DFT results

[GFN1-xTB (tight binding)] Ga1 P1 in Pa-3, #205: VRH shear modulus G = 39.74 GPa, E_Hill = 98.71 GPa, elastic tensor component C11 = 120.0 GPa, elastic tensor component C12 = 35.71 GPa, elastic tensor component C44 = 38.22 GPa, ν_H = 0.242; vs measured: Ga1 P1 (F-43m): shear modulus = 55.3 GPa (isotropic average of measured elastic constants), Poisson's ratio = 0.31 (single crystal); Ga1 P1 (zincblende, F-43m): Young's modulus = 142.9 GPa (isotropic polycrystal average)
[MACE-MPA-0 (machine-learned potential)] Nb2 Se8 Ti1 V1 in C2/m, #12, +0.75% biaxial strain in the (001) plane: strain-induced change in total energy = 0.845 meV atom⁻¹, half-trace of the in-plane stress tensor (compression negative) = 0.807 GPa